Simulation summary

- CaSnCl4 [P4/nmm], at 1 GPa: LDA harmonic mean of the directional hole effective masses 1.290 m₀
- WN [No. 186]: LDA (VWN) mean density of states in a window of roughly ±0.2 eV centred on EF 0.689 states/eV per atom, ⟨vF⟩ 3.944 10⁵ m/s
- Cu2HgSiSe4 [I-4], at 1 GPa: PBEsol (remark: doubtful: the gap is so narrow that the bands may be crossed or inverted) calculated minimum direct band gap 0.081 eV
- MoFe₂B₄ [No. 71], uniaxial [001] strain of -0.75%: LAK (remark: doubtful: the cells may be in different spin or electronic states, so their differences needn't come from the stated change) total magnetic moment per atom 0.40 μ_B/atom
- CsAu3S2 [P-3m1]: r2SCAN effective mass of electrons 0.38 m₀
- RuCoNiSi6 [P3m1]: MACE-MPA-0 (machine-learned potential) minimum optical phonon frequency ω_min at the Γ point (imaginary modes negative) 71.99 cm⁻¹
- Fe2Co2PdNi3 [Pmm2]: MS2 mean density of states in a window of roughly ±0.2 eV centred on EF 0.460 states/eV per atom, degree of spin polarisation around EF -38.98 %, maximum site-projected spin moment 3.076 Bohr magnetons
- K2TaNbO6 [Pm], +4.5% uniaxial strain along [001]: HSE06@PBE calculated minimum direct band gap 4.455 eV
- SSeI₄ [No. 65], under 1 GPa pressure: PBE0@PBE calculated minimum direct band gap 2.094 eV
- CuF₂, free-standing 2D crystal, cell parameters taken from AgF₂: PBE+U calculated band gap 2.68 eV
- C15 ZrMo₂: PET-OMat-S (machine-learned potential) longitudinal wave velocity of the polycrystalline aggregate 5.489 km/s, vt (polycrystal) 2.550 km/s, θD^el 324.0 K; vs measured: longitudinal speed of sound = 5.733 km/s (polycrystal, 99.3% dense, ultrasonic), transverse speed of sound = 2762 m/s (C15 Laves, polycrystal, sample with 5% Mo, 0.7% porosity, ultrasonic pulse-echo)
- HfZrB₂ [No. 123]: r2SCAN volume 14.4 Å3/atom
- BeSiCSe, free-standing 2D crystal: PBE (remark: doubtful) ionization energy 5.05 eV
- AlB₇P₈ [No. 25], under 4 GPa pressure: rev-vdW-DF2 volume 15.2 Å3/atom
- AlN, uniaxial [0001] strain of +1%: PBE harmonic mean of the directional hole effective masses 0.655 m₀, energy relative to the unstrained structure 1.030 meV atom⁻¹, uniaxial stress (+ tensile, − compressive) 3.228 GPa
- MgCdSn₂O₆ [No. 146], under 16 GPa pressure: PBE minimum optical phonon frequency ω_min at the Γ point (imaginary modes negative) 123.3 cm⁻¹, relative permittivity εr (electronic contribution, averaged over directions) 4.218, isotropically averaged refractive index n(λ → ∞) 2.054, double refraction (ne − no) -0.099